Computed values

KSbS2 [C2/c] was studied in PET-MAD-S 1.6 (machine-learned potential), where its volume equals 29.8 Å³/atom.

LiCaMg3B3N6 [R-3m] was studied in PET-OMat-S (machine-learned potential), where its volume equals 10.9 Å³/atom.

Within PBE+D4, caesium chloride (CsCl) [Pm-3m] is found to have a volume of 35.7 Å³/atom. Experiment gives CsCl (Pm-3m) a volume of 34.84 Å³/atom (diffraction).

Within PBEsol, SnGe3O8 [P2] is found to have a volume of 9.9 Å³/atom.

RbNiCl3 [P63/mmc] was studied in optB88-vdW (remark: not the ground state), where its volume equals 24.2 Å³/atom. Measurements on it find a volume of 24.74 Å³/atom (diffraction).

Al5GaN6 [C2/m] was studied in PBEsol, where its volume equals 8.5 Å³/atom.

Within MACE-MPA-0 (machine-learned potential), Fe2CoAl [P4/mmm] (remark: doubtful: it relaxed to a cell whose proportions differ from the given one's by over 8%) is found to have a volume of 11.9 Å³/atom.

ordered MoTa0.5Nb0.5O4 [Cmm2] was studied in CHGNet 0.3.0 (machine-learned potential) (remark: doubtful: it relaxed to a cell whose proportions differ from the given one's by over 8%), where its volume equals 12.5 Å³/atom.

Within PET-OMAD-S+D3(BJ) (machine-learned potential), InGaAlN3 [P3m1] is found to have a volume of 12.2 Å³/atom.

Within MACE-MPA-0 (machine-learned potential), ordered InP0.25As0.75 [Pm] is found to have a volume of 28.9 Å³/atom.

tin difluoride (SnF2) [Fm-3m] was studied in MS2, where its volume equals 16.1 Å³/atom. Experiment gives SnF2 (P212121) a volume of 18.11 Å³/atom (diffraction).

GeBi2I2 [R-3m] was studied in LDA, where its volume equals 32.5 Å³/atom.